Formula & Symmetry & System & Theory & Calculated band-gap energy [eV] & expt. \\
\hline
ThHfTe$_4$I$_4$ & C2 & - & r2SCAN+rVV10 & 0.89 & - \\
Li$_2$Zr(CN$_2$)$_3$ & R$\bar{3}$c & - & r²SCAN & 2.72 & - \\
RuGaAl & P4/nmm & - & r²SCAN & 0.00 & - \\
KY$_2$CuS$_4$ & Cmcm & - & DD-r2SCANH with spin-orbit coupling & 2.25 & - \\
TlIn$_3$Br$_4$ & Pmm2 & - & DD-RSH-CAM with spin-orbit coupling & 1.66 & - \\
cotunnite-type lead bromide & - & start: r²SCAN & GW (G₀W₀@r2SCAN) & 4.66 & optical gap 3.97 eV (8 K, polarized reflectance) \\
CsRb$_2$(BH$_4$)$_3$ & Imm2 & - & r²SCAN & 6.14 & - \\
K$_2$SbAs$_2$ & C2/m & - & GGA-PBE & 0.82 & - \\
TlBO3 & R-3c & - & r²SCAN & 1.18 & - \\
ZrGeO$_3$ & R$\bar{3}$ & - & HSE & 3.09 & - \\
NaMgSb & F$\bar{4}$3m & - & GW (G₀W₀@r2SCAN) & 2.19 & - \\
La$_2$ZnO$_2$I$_4$ & P$\bar{4}$m2 & - & HSE & 4.02 & - \\
GaSeI & P3m1 & - & r2SCAN+D4 & 0.37 & - \\
matlockite (lead chlorofluoride) & P4/nmm & - & HSE & 4.52 & band gap 5.2 eV (single crystal, reflection spectroscopy) \\
Cs2BaHg2F4 & C2/m & - & r2SCAN+rVV10 & 1.57 & - \\
SrCd(SeCN)4 & P-1 & - & HSE & 4.00 & - \\
KScSeS & R$\bar{3}$m & - & HSE & 2.41 & - \\
CsAuBr2Cl & I4/mmm & - & HSE & 0.76 & - \\
Li$_2$PbZrF$_8$ & I$\bar{4}$ & - & HSE & 6.70 & - \\
LiCu$_2$ & P$\bar{3}$m1 & - & optB86b-vdW & 0.00 & - \\
Sr$_2$Ca$_2$SnSe$_5$ & C2 & - & HSE & 2.36 & - \\
BN & P42/mnm & - & HSE & 6.14 & BN (hexagonal, P63/mmc): band gap 5.96 eV \\
La4MgO6Te & P4/mmm & - & DD-r2SCANH with spin-orbit coupling & 2.63 & - \\
lanthanum oxyfluoride & P$\bar{4}$3m & - & r²SCAN & 5.09 & - \\